Formula  Space group  System  Functional  Remark  Result  measured
MnV2Zr3B6  Immm, #71  -  GGA-PBE  -  volume 11.9 Å³ per atom  -
AlBSb2  Pmma, #51  at 6 GPa  rev-vdW-DF2  -  volume 20.0 Å³ per atom  -
NaCuO  P4/mmm  -  GGA-PBE  -  electron effective mass 0.54 electron masses  -
Bi2Rb  Fd-3m, #227  -  PBE+D3  -  calculated band gap 0.00 eV  band gap = 0 eV (a metal, no gap)
rocksalt SnSb  -  uniaxially strained by +0.5% along [001]  MACE-MPA-0 (machine-learned potential)  -  lowest optical phonon at the zone centre (negative if imaginary) 41.89 cm⁻¹  -
L12 Ni3Ge  Pm-3m  at 4 GPa  SCAN  doubtful  density of states within about 0.2 eV of the Fermi level 0.485 states/eV per atom  -
Sn2Si3Ge5  I-4m2, #119  (001) in-plane biaxial strain of +1.2%  GGA-PBEsol  -  mean in-plane stress, positive in tension 1.362 GPa  -
Ga4Cu4NiIr  P4mm, #99  -  SevenNet-0 (machine-learned potential)  doubtful: it relaxed to a cell whose proportions differ from the given one's by over 8%  lowest optical phonon at the zone centre (negative if imaginary) 32.90 cm⁻¹  -
NiPtGeSi  P2_1, #4  -  GGA-PBEsol  -  shortest distance from Ge to its first shell of neighbours 2.475 Å; longest distance from Ge to its first shell of neighbours 2.923 Å  -
NaCl-type BAs  -  -  PET-OMAD-S (machine-learned potential)  -  volume 11.9 Å³ per atom  BAs (F-43m): volume = 13.63 Å³/atom (diffraction)
V2Co2Mn2O9  P-3c1, #165  -  PBE+U  -  lattice constant a 5.165 Å; lattice constant c 14.00 Å  -
CuNiRu2  R3m, #160  -  GGA-PBEsol  -  density 10.88 g/cm³; mean distance to the nearest neighbour 2.530 Å; lattice constant a 2.623 Å; lattice constant c 24.93 Å; mean distance from the Ru site to its 12 nearest neighbours 2.609 Å  -
Co2FeSi  Fm-3m  -  r²SCAN  -  formation energy -0.44 eV per atom  formation enthalpy = -154 kJ/mol (powder, 298 K, high-temperature direct synthesis calorimetry)
NbMo2CN2  P3m1, #156  fixed Ta2NbCN2 cell  GGA-PBE  -  resistivity times mean free path, ρλ (along c) 24.55 10⁻¹⁶ Ω m²  -
MgZn2In2O6  R3m  +2.4% biaxial strain in the (0001) plane, other dimensions held  GGA-PBEsol  -  mean distance to the nearest neighbour 2.028 Å; shortest distance from Zn to its first shell of neighbours 1.958 Å; longest distance from Zn to its first shell of neighbours 2.096 Å  -
TiO  Fm-3m, #225  -  GGA-PBEsol  -  density of states within about 0.2 eV of the Fermi level 0.596 states/eV per atom; mean Fermi velocity 5.858 10⁵ m/s; energy relative to the C2/m structure 200.8 meV/atom  -
Mo2SSe3  -  two-dimensional structure, in-plane uniaxial ε = +1%, ⊥ shortest lattice translation  GGA-PBEsol  -  energy relative to the unstrained cell 0.960 meV/atom; uniaxial stress, positive in tension 1.142 N/m  -
cubic CeO2  -  -  PW91  -  calculated smallest direct gap 2.035 eV  smallest direct gap = 3.37 eV (fluorite, powder, diffuse reflectance)
HfSiO4  Cmmm, #65  -  GGA-PBE  -  static dielectric constant 24.9  HfSiO4 (amorphous): static permittivity = 15
SnGe  P6_3mc, #186  uniaxially strained by +2.4% along [0001]  PW91  -  density of states within about 0.2 eV of the Fermi level 0.059 states/eV per atom; energy relative to the unstrained cell 5.109 meV/atom; uniaxial stress, positive in tension 2.236 GPa  -
ReTe2  -  two-dimensional structure  AM05  -  lowest optical phonon at the zone centre (negative if imaginary) 118.8 cm⁻¹  -
Cu2CsCl3  Cmcm, #63  -  GGA-PBEsol  -  calculated smallest direct gap 1.939 eV  Cu2CsCl3 (Cmcm): optical gap = 4.33 eV (film, 90 K, optical absorption)
alpha-GeTe  -  -  GGA-PBE  -  lattice constant a 4.224 Å; lattice constant c 10.93 Å; density 5.907 g/cm³; mean distance to the nearest neighbour 2.849 Å  a = 4.156, c = 10.663 Å (rhombohedral, hexagonal axes), density = 6.19 g/cm³ (298 K)
Zn5S3SeTe  Imm2  -  rSCAN  -  electron effective mass 0.16 electron masses  -
TiPdSi2  Pmc21  -2.4% uniaxial strain along [001]  GGA-PBE  -  density of states within about 0.2 eV of the Fermi level 0.427 states/eV per atom; energy relative to the unstrained cell 2.259 meV/atom; uniaxial stress, positive in tension -2.077 GPa  -
SnSi4C5  R3m, #160  (11-20) in-plane biaxial strain of +3.6%  GGA-PBEsol  -  volume 12.1 Å³ per atom  -
InScN2  Pmmn, #59  -  GGA-PBE  -  volume 12.3 Å³ per atom  -
BiSn5Cu3Au3  P3m1, #156  -  MACE-MPA-0 (machine-learned potential)  -  formation energy -0.08 eV per atom  -
MoW  Cmmm, #65  (001) in-plane biaxial strain of -2.4%  GGA-PBE  -  density of states within about 0.2 eV of the Fermi level 0.556 states/eV per atom; energy relative to the unstrained cell 29.69 meV/atom; mean in-plane stress, positive in tension -12.46 GPa  -
Al4NiPt3  R3, #146  (0001) in-plane biaxial strain of -1.2%  GGA-PBEsol  -  lattice constant a 6.725 Å; lattice constant c 8.412 Å; density 11.37 g/cm³; mean distance to the nearest neighbour 2.503 Å; shortest distance from Pt to its first shell of neighbours 2.496 Å; longest distance from Pt to its first shell of neighbours 2.976 Å  -
ZnHg6SeTe6  R3m, #160  (0001) in-plane biaxial strain of +2%  GGA-PBE  -  strain normal to the (0001) plane -1.474 %  -
TaBiTe4  P-6m2, #187  uniaxially strained by -1.5% along [11-20]  optB88-vdW  -  density of states within about 0.2 eV of the Fermi level 0.883 states/eV per atom  -